How well do first-principles methods describe Cs2MnP4O12 (P21/c)?

### Volume
| source | value | notes |
|---|---|---|
| r²SCAN+U | 15.85 Å³/atom | calculated |
| lab | 15.71 Å³/atom | diffraction |